Calculations on 2H graphite (C) (biaxially strained by -1% in the (0001) plane) with GFN1-xTB (tight binding) yield a cell volume per atom of 8 A^3/atom. As measured, unstrained C (P63/mmc) has a volume of 8.82 Å³/atom (diffraction).